First-principles data

Formula	Space group	System	Functional	Calculated band gap [eV]	experiment
LaMoO4Br	Pc	-	hybrid DFT (HSE06)	3.11	-
MoTe2	P-3m1, trigonal	non-spin-polarized	r2SCAN+D4	0.00	MoTe2 (2H, P63/mmc): band gap = 0.88 eV (300 K, infrared measurement at ambient conditions)
Na3LaS3	Pm-3m	-	GW (G0W0@r2SCAN)	3.29	-
CoInGaO4	R3m, rhombohedral	-	r2SCAN+U	1.22	-